SevenNet-l3i5 (machine-learned potential) predicts that trigonal Bi<sub>2</sub>LaLi<sub>3</sub> (space group P-3m1) has a lowest optical phonon at the zone centre (negative if imaginary) of 53.24 cm⁻¹.
rVV10 predicts that monoclinic AsSeBr (space group P2<sub>1</sub>/m) has a lowest optical phonon at the zone centre (negative if imaginary) of 62.61 cm⁻¹.
r²SCAN gives ordered NaAlS₀.₅Te₀.₅Se (space group C2) a volume of 26.9 Å³ per atom.
MS2 gives monoclinic SnLiKS<sub>2</sub> (space group C2/m) a hole mass (harmonic mean over directions) of 1.986 m_e.
In the lab, MoSSe (Janus 2H-type monolayer, P3m1) shows a highest zone-centre phonon of 444 cm⁻¹ (monolayer, 10 K, Raman). PET-OMat-S+D3(BJ) (machine-learned potential) predicts that 3R-MoSSe (at a pressure of 2 GPa) (remark: without LO-TO splitting) has a highest zone-center phonon of 438 cm⁻¹.
vdW-DF3-opt1 predicts that monoclinic AuK<sub>5</sub>Br<sub>4</sub> (space group C2/m) has a calculated band gap of 3.40 eV.
MS-PBEl predicts that Cd4Bi6O13 (space group Amm2) (remark: doubtful) has an electron effective mass of 0.29 electron masses.
LDA predicts that rhombohedral CuSr<sub>2</sub>O<sub>2</sub>I (space group R-3m) (remark: without LO-TO splitting) has a highest zone-center phonon of 674 cm⁻¹.